1. Sc2CuGa8 (P4/mmm): r2SCAN mean atomic volume 16.7 Å³ per atom
2. Co2Fe3Th (P6/mmm): r2SCAN formation energy per atom -0.04 eV atom⁻¹
3. Li10Zn2O7 (P-1), ion: Li, by: vacancy: the learned potential PET-MAD (on structures that it relaxed and DFT didn't) activation energy for Li vacancy hopping (machine-learned force field) 0.41 eV, Li vacancy migration barrier for 3D diffusion (machine-learning potential) 0.48 eV
4. MoMnO4 (P63mc): r²SCAN+U magnetic moment 0.00 Bohr magnetons per atom
5. BaSrHf2O6 (Pmc21): r2SCAN magnetic moment 0.00 Bohr magnetons per atom
6. Ba3Ge7S17 (P1): HSEsol formation energy per atom -0.85 eV atom⁻¹
7. Ni4LaLiSi3 (Cmcm): r2SCAN mean atomic volume 14.3 Å³ per atom
8. Ni3Zn4O8 (I4/mmm): r²SCAN+U largest atomic magnetic moment 1.67 μB, saturation magnetisation μ_0M_s 0.00 T, energetic preference for ferromagnetism over the lowest-lying alternative ordering -106 meV per magnetic atom
9. Si (P6122): HSE06 calculated band gap Eg 2.06 eV; vs expt.: Si (cubic, Fd-3m): band gap 1.12 eV (298 K)
10. MnRb2F5 (P4/mmm): r²SCAN+U largest atomic magnetic moment 3.29 μB, saturation magnetisation μ_0M_s 0.00 T, energetic preference for ferromagnetism over the lowest-lying alternative ordering -44 meV per magnetic atom; vs expt.: ordered moment 3.3 μB (for Mn, neutron powder diffraction)
11. MnNbSi (Pnma): r2SCAN largest atomic magnetic moment 2.39 μB, saturation magnetisation μ_0M_s 0.58 T, absolute spin polarisation at the Fermi level 27 %, energetic preference for ferromagnetism over the lowest-lying alternative ordering 41 meV per magnetic atom
12. Mn5Si3-type Zr5Si3 (P63/mcm): r2SCAN resistivity × mean free path (ρλ) 26.4 10⁻¹⁶ Ω m², ρλ along the best axis 19.2 10⁻¹⁶ Ω m², resistivity–mean free path product along the least favorable axis 32.5 10⁻¹⁶ Ω m², degree of current spin polarization (negative when minority-spin dominated) 0.0 %
13. ReScB4 (P6/mmm): r2SCAN magnetic moment 0.00 Bohr magnetons per atom
14. AuEuCl (Pnma): PBE ρ_calc 8.11 g/cm³, energy relative to competing phases 178 meV/atom, E_coh 3.56 eV atom⁻¹
15. MnGeO3 (Pm-3m): r2SCAN calculated band gap Eg 1.99 eV
16. Cu2TcO3 (C2/m): r2SCAN largest atomic magnetic moment 1.68 μB, saturation magnetisation μ_0M_s 0.00 T, energetic preference for ferromagnetism over the lowest-lying alternative ordering -8 meV per magnetic atom
17. CrFe2CuS5 (P21/c): r2SCAN ρ_calc 3.79 g/cm³, E_coh 4.14 eV atom⁻¹
18. NbInO4 (P2/c): HSE06 calculated direct gap Eg^dir 5.02 eV, ρ_calc 6.26 g/cm³, energy relative to competing phases -44 meV/atom
19. hexagonal GdCl3: r2SCAN mean atomic volume 24.6 Å³ per atom; vs expt.: volume 24.09 Å³/atom (diffraction)
20. marcasite-type RuSb2: HSE06 calculated direct gap Eg^dir 0.90 eV; vs expt.: smallest direct gap 0.79 eV (orthorhombic marcasite-type, single crystal, along c, infrared reflectivity)
21. CdLiF3 (R3c): r2SCAN magnetic moment 0.00 Bohr magnetons per atom
22. CsTlAlF5 (P-6m2): r2SCAN mean atomic volume 19.1 Å³ per atom
23. Rb2PdO2 (Immm): r²SCAN+rVV10 mean atomic volume 17.5 Å³ per atom
24. Ta2Mn2O9 (C2/m): r²SCAN+U (remark: the magnetic order is undecided) magnetic moment 0.46 Bohr magnetons per atom
25. PdNiCl4 (P21/m), transition: Néel: r²SCAN+U+rVV10 fit to orders, mean field mean-field Néel temperature T_N from energy mapping 263 K
26. CsTlHfO3 (Cmcm), gap: HSE06, wavelength: 589, thickness: 500: r²SCAN with independent particles and HSE06's gap ion-clamped dielectric constant within the independent-particle approximation (IPA) 3.74
27. AlMnF5 (C2/c): r²SCAN+U largest atomic magnetic moment 4.20 μB, saturation magnetisation μ_0M_s 0.00 T, energetic preference for ferromagnetism over the lowest-lying alternative ordering -2 meV per magnetic atom; vs expt.: AlMnF5 (phase not stated): ordered moment 4.05 μB (for Mn, 1.2 K)
28. HfFeCl6 (P-31c): r²SCAN+U+rVV10 mean atomic volume 24.8 Å³ per atom; vs expt.: volume 25.10 Å³/atom (diffraction)
29. MoVO4F2 (P-1): r²SCAN+rVV10 mean atomic volume 12.0 Å³ per atom
30. Ge2O3Cl2 (R-3): r²SCAN+D4 mean atomic volume 21.1 Å³ per atom
31. Mn2O(AsO4) (C2/c): r2SCAN mean atomic volume 12.3 Å³ per atom
32. Co4Fe7Si5 (P-43m): r2SCAN calculated band gap Eg 0.00 eV